According to DFT (PBE), LuO4Ta in P-4m2 has a cell volume per atom of 11.2 Å³ per atom. In the lab, LuO4Ta (P2/c) shows a volume of 11.92 Å³/atom (diffraction).
At the DFT (PBEsol) level, HfNbTi2Si4 in Pmmm shows a cell volume per atom of 15.3 Å³ per atom.
At the DFT (r2SCAN) level, Ga2NAs in Cm (+0.5% biaxial strain in the (001) plane) shows a cell volume per atom of 16.6 Å³ per atom.
According to DFT (LDA), AlGaNiRu in P4mm (-3% biaxial strain parallel to (001)) has a cell volume per atom of 11.9 Å³ per atom.
According to DFT (LDA), PtSe4Ti in P2/m (pressurized to 2 GPa) has a cell volume per atom of 19.8 Å³ per atom.
According to DFT (PBE), Cs4HgCdTe2 in R-3m (-1% biaxial strain in the (0001) plane) has a cell volume per atom of 46.9 Å³ per atom.
According to SevenNet-0 (machine-learned potential), N3NbTa2 in Amm2 has a cell volume per atom of 11.0 Å³ per atom.
At the PW91 level, cubic BaZrO3 in Pm-3m shows a cell volume per atom of 15.1 Å³ per atom. Experimentally, BaZrO3 (Pm-3m) has a volume of 14.73 Å³/atom (diffraction).
According to DFT (PBEsol), Al3As3In2Sb2 in Cm has a cell volume per atom of 27.4 Å³ per atom.
At the DFT (LDA) level, IrRu5 in P-6m2 shows a cell volume per atom of 13.3 Å³ per atom.
At the PBE+U level, CrF7SnTl in Cmcm shows a cell volume per atom of 15.8 Å³ per atom.
According to DFT (LDA), LaO6ScY2 in R3 has a cell volume per atom of 13.5 Å³ per atom.
According to MACE-MPA-0 (machine-learned potential), CaZn3S4 in Amm2 has a cell volume per atom of 23.9 Å³ per atom.
At the PBE+D3(BJ) level, ordered WS1.25Se0.75 in Pm (+1% biaxial strain parallel to (001)) shows a cell volume per atom of 18.6 Å³ per atom.
At the DFT (r2SCAN) level, ordered Sn0.25Si0.75 in P-4m2 (+2% biaxial strain parallel to (110)) shows a cell volume per atom of 23.9 Å³ per atom.
According to DFT (PBE), FeMn3Si4 in R3 has a cell volume per atom of 11.5 Å³ per atom.